Q: What does MS2 give for Ga2Au3Sr [P6/mmm]?
A: The V/N is 20.1 Å^3/atom.

Q: What does PET-OMat-S (machine-learned potential) give for Ta4HfW5 [P4/mmm]?
A: The V/N is 17.4 Å^3/atom.

Q: What does GAM give for PbCdAs2 [Ama2]?
A: The V/N is 33.2 Å^3/atom.

Q: What does HSE06 give for Rb4Te3Se [Pm] (-3% isotropic strain within the (001) plane)?
A: The V/N is 38.2 Å^3/atom.

Q: What does PBEsol give for Ca3ScAu4 [P4/mmm] (-3% biaxial strain in the (001) plane)?
A: The V/N is 21.2 Å^3/atom.

Q: What does r2SCAN give for AlIn4PSb4 [R3m]?
A: The V/N is 32.1 Å^3/atom.

Task: estimate the PBEsol result for Pt3Cr [I4/mmm] (ferromagnetic (100) sheets with alternating magnetization).
Answer: V/N 14.4 Å^3/atom
In the lab, Pt3Cr (Pm-3m) shows a volume of 14.52 Å³/atom (diffraction).

Q: What does r2SCAN give for indium(I) bromide [Cmcm] (-4.5% isotropic strain within the (010) plane)?
A: The V/N is 31.0 Å^3/atom.
In experiments on unstrained InBr (Cmcm), the volume is 32.67 Å³/atom (diffraction).